First-principles data

Within MACE-MPA-0 (machine-learned potential), Sc2TaNbO8 in P2 (-1.2% [100] uniaxial strain) is found to have an average volume per atom of 12.0 Å3/atom.

Within PET-OMat-S+D3(BJ) (machine-learned potential), cadmium pyrovanadate in Fd-3m is found to have an average volume per atom of 11.5 Å3/atom. When Cd2V2O7 (P-1) is measured, the volume is 12.79 Å³/atom (296 K, diffraction).

NbP in I41md (+1.5% uniaxial strain along [001]) was studied in PET-MAD-S 1.6 (machine-learned potential), where its average volume per atom equals 16.1 Å3/atom.

Within GGA-PBE, MgScYO4 in Aem2 (at p = 6 GPa) is found to have an average volume per atom of 11.6 Å3/atom.

GaNbO4 in P-4m2 was studied in MACE-MPA-0+D3(BJ) (machine-learned potential), where its average volume per atom equals 10.5 Å3/atom. Measurements on GaNbO4 (C2) find a volume of 12.59 Å³/atom (diffraction).

Within MACE-MPA-0 (machine-learned potential), InCu7O4 in C2/m (-1% biaxial strain in the (100) plane) is found to have an average volume per atom of 14.4 Å3/atom.

Within GGA-PBE, niobium pentoxide in I4/mmm is found to have an average volume per atom of 19.0 Å3/atom. Experiment gives Nb2O5 (C2/c) a volume of 11.91 Å³/atom (diffraction).

Within PET-MAD-S 1.6 (machine-learned potential), Zr2PtNiSn2 in R3m (-1.5% [1-100] uniaxial strain) is found to have an average volume per atom of 20.3 Å3/atom.